Calculated properties

ZrI2 in P63/mmc by r2SCAN => electronic permittivity by r2SCAN 11.66
hexagonal ZnO in P63mc by r2SCAN => electronic permittivity by r2SCAN 4.44 [expt.: ZnO (wurtzite, P63mc): electronic permittivity = 3.7 (298 K)]
monoclinic WVKO6 in Cc by r2SCAN => electronic permittivity by r2SCAN 4.56
tetragonal GaNaTe2 in I4/mcm by r2SCAN => electronic permittivity by r2SCAN 8.35
tetragonal In2CdSiP4 in I-42m by r2SCAN => electronic permittivity by r2SCAN 9.61
ZnInAl2As3Se in R3m by r2SCAN => electronic permittivity by r2SCAN 8.58
tetragonal Zr2RhMnTe2 in P-4m2 by r2SCAN => electronic permittivity by r2SCAN 19.66
tetragonal Be3CdTe4 in P-4m2 by r2SCAN => electronic permittivity by r2SCAN 7.12
tetragonal scheelite VBiO4 by r2SCAN => electronic permittivity by r2SCAN 6.49
trigonal TiZnN2 in P3m1 by r2SCAN => electronic permittivity by r2SCAN 10.74
orthorhombic TaMgBaN3 in Cmcm by r2SCAN => electronic permittivity by r2SCAN 6.45
tetragonal Cd2BiBF4 in I-4 by r2SCAN => electronic permittivity by r2SCAN 4.76
rhombohedral SnP2S6 in R3 by r2SCAN => electronic permittivity by r2SCAN 6.22 [expt.: electronic permittivity = 4.551 (single crystal, along c, constant term A)]
orthorhombic HfC2N4 in Pbcn by r2SCAN => electronic permittivity by r2SCAN 4.10
tetragonal InMg2AgTe4 in I-42m by r2SCAN => electronic permittivity by r2SCAN 6.65
monoclinic Ga19P7Se13 in Cm by r2SCAN => electronic permittivity by r2SCAN 7.78